DFT results

When ScTiHf2Pd12 [I4/mmm, #139] (-0.5% axial strain in the [100] direction) is calculated with DFT-PBEsol, the mean atomic volume is 15.1 Å³/atom. We ran SCAN+rVV10 on Sr2Ta2O7 [C2/m, #12] and found that its mean atomic volume is 17.7 Å³/atom. As measured, Sr2Ta2O7 (Cmc21) has a volume of 13.84 Å³/atom (diffraction). We ran DFT-HSE06 on W2MnPd9 [P4/mmm, #123] and found that its mean atomic volume is 15.0 Å³/atom. When Ca4PdO6 [R-3c, #167] is calculated with DFT-PBEsol, the mean atomic volume is 12.5 Å³/atom.